Within MACE-MPA-0 (machine-learned potential), Fe3Pt12Al (space group P4/mmm) (+2.25% biaxial strain in the (001) plane) is found to have a volume of 15.3 Å³ per atom. CrFe3S4 (space group P-43m) was studied in DFT (PBEsol), where its density equals 4.473 g/cm³, its mean distance to the nearest neighbour equals 2.163 Å, its lattice constant a equals 5.054 Å and its mean distance from the S site to its 4 nearest neighbours equals 2.172 Å. Experiment gives unstrained Bi2S3 (Pnma) a volume of 24.91 Å³/atom (diffraction). Within CHGNet 0.3.0+D3(BJ) (machine-learned potential), stibnite-type Bi₂S₃ (-3% uniaxial strain along [001]) is found to have a volume of 23.0 Å³ per atom. An isolated sheet of AlSe (+1% biaxial strain in its plane) was studied in HSE06@PBE, where its ionization potential equals 6.20 eV. Hf₃InC (space group Cmcm) was studied in r²SCAN-L, where its computed band gap equals 0.00 eV. TiGeSi₂O₈ (space group P3) was studied in r²SCAN+rVV10, where its computed smallest direct gap equals 4.966 eV. CsSrBiBr₆ (space group P-31c) was studied in PBEsol+D3(BJ) (remark: doubtful: it includes the strain energy of another functional's geometry), where its energy of formation equals -1.84 eV per atom. Experimentally, GaN (hexagonal, P63mc) has a band gap of 3.4 eV and a hole mass of 0.6 m_e (298 K). Within HSE06 hybrid DFT, GaN (space group P4₂/mnm) is found to have a computed smallest direct gap of 3.232 eV and a hole mass (harmonic mean over directions) of 0.871 m_e. Within r2SCAN meta-GGA, Sr₂MgPb₃ (space group Cm) is found to have a shear modulus (Hill average) of 14.91 GPa, a Young's modulus (Hill average) of 38.87 GPa, a Poisson's ratio (Hill average) of 0.304, a longitudinal speed of sound in a polycrystal of 2.752 km/s, a transverse speed of sound in a polycrystal of 1.461 km/s and an elastic Debye temperature of 152.2 K. Within PBEsol+SOC, Co2PdGeSi2 (space group P4/mmm) (at 12 GPa) is found to have a largest spin moment on one atom of 0.462 μB and a largest orbital moment on one atom, in size of 0.019 μB. MgMnAu2 (space group Fm-3m) was studied in r2SCAN meta-GGA, where its bulk modulus equals 107 GPa. Li₂Ni₂TeO₆ (space group C2/m) was studied in HSE06 hybrid DFT (remark: not the ground state), where its hole mass (harmonic mean over directions) equals 3.112 m_e and its largest spin moment on one atom equals 1.717 μB. Within optB88-vdW, SrBa2Te3 (space group P-3m1) is found to have a hole mass (harmonic mean over directions) of 0.362 m_e. Within GLLB-SC, CuGaSi₂O₆ (space group R3) (at 20 GPa) (remark: doubtful) is found to have a hole mass (harmonic mean over directions) of 4.185 m_e. Within rev-vdW-DF2, Zr2PtS4Se2 (space group Cm) is found to have an energy of formation of -1.18 eV per atom. Within HSE06+D3, CuC₂N₃ (space group Cmcm) (-1% uniaxial strain along [001]) is found to have a longest distance from Cu to its first shell of neighbours of 1.808 Å. Hf₂S₂SeTe (space group Pm) was studied in HSE06 hybrid DFT (remark: doubtful), where its mean electron mass equals 1.03 electron masses. RbInS₂ (space group R-3m) was studied in DFT (PBEsol), where its bulk modulus equals 48 GPa. Within r²SCAN+rVV10, CaPdO₃ (space group P6₃mc) (on the lattice of CaNiO3) is found to have a computed band gap of 1.31 eV. Within MACE-MPA-0 (machine-learned potential), Cs₄Li₂PBi (space group Amm2) is found to have an energy of formation of -0.36 eV per atom. Experimentally, unstrained AgGaO2 (Pna21) has a band gap of 2.19 eV (powder). AgGaO2 (space group Pna21) (+1.8% shear strain between [001] and [010]) was studied in HSE06 hybrid DFT, where its computed smallest direct gap equals 1.931 eV, its median energy of the optical transitions equals 9.722 eV, its energy relative to the unstrained cell equals 0.422 meV/atom and its shear stress equals 0.534 GPa. NaAuC2 (space group P4/mmm) (+1% biaxial strain in the (001) plane) was studied in GLLB-SC, where its computed smallest direct gap equals 3.111 eV. MgZnNa₄Si₂Se₈ (space group Amm2) was studied in HSE06 hybrid DFT, where its lattice constant a equals 7.969 Å, its lattice constant b equals 7.967 Å, its lattice constant c equals 13.55 Å, its density equals 3.358 g/cm³, its mean distance to the nearest neighbour equals 2.449 Å and its shortest distance from Mg to its first shell of neighbours equals 2.597 Å. Within PBEsol0, RuO4 (space group C2/c) is found to have an onset of strong absorption (10 per μm) of 4.370 eV, a reflectance at 589 nm of 15.94 %, a refractive index at 589 nm of 2.329, an extinction coefficient at 589 nm of 0.000, a refractive index at 193 nm of 1.571 and an extinction coefficient at 193 nm of 0.486. Within HSE06 hybrid DFT, Ag₂TiN₂ (space group P-3m1) is found to have an elastic constant C33 of 207.1 GPa, an elastic constant C44 of 34.99 GPa, a Poisson's ratio (Hill average) of 0.325, a longitudinal speed of sound in a polycrystal of 5.440 km/s, a transverse speed of sound in a polycrystal of 2.773 km/s and an elastic Debye temperature of 399.0 K. As measured, unstrained SiC (3C, F-43m) has a smallest direct gap of 6.0 eV (298 K). 8H-SiC (space group P63mc) (-0.8% biaxial strain in the (11-20) plane) was studied in mBJ, where its computed smallest direct gap equals 3.850 eV. As measured, C10H5Cl2NO2 (P-1) has a = 7.5, b = 8.402, c = 8.732 Å (single crystal, 173 K, single-crystal X-ray diffraction, on the paper's own axes). C₁₀H₅Cl₂NO₂ (space group P-1) (at 3 GPa) was studied in HSE06+D3, where its lattice constant a equals 7.152 Å, its lattice constant b equals 7.635 Å, its lattice constant c equals 8.435 Å, its density equals 2.013 g/cm³, its mean distance to the nearest neighbour equals 1.237 Å and its shortest distance from H to its first shell of neighbours equals 1.042 Å. Ba₄Co₄SiGe₃ (space group I4mm) was studied in DFT (PBEsol), where its volume equals 25.6 Å³ per atom. Within r²SCAN+D3(BJ), TaW2MoSe8 (space group Imm2) is found to have a computed band gap of 0.00 eV. MnCo₂Ge (space group Fm-3m) (+0.8% biaxial strain in the (001) plane) was studied in r2SCAN meta-GGA, where its reflectance at 589 nm equals 41.88 %, its refractive index at 589 nm equals 4.161, its extinction coefficient at 589 nm equals 1.415, its refractive index at 193 nm equals 1.875 and its extinction coefficient at 193 nm equals 1.741. Na5NpO6 (space group C2/m) (+1.5% biaxial strain in the (100) plane) was studied in r²SCAN+D3(BJ)+SOC, where its energy relative to the unstrained cell equals 2.315 meV/atom and its mean in-plane stress, positive in tension equals 1.931 GPa. Within HSE06 hybrid DFT, Mn7PdN2 (space group P4/mmm) (remark: not the ground state; doubtful) is found to have a largest spin moment on one atom of 3.853 μB.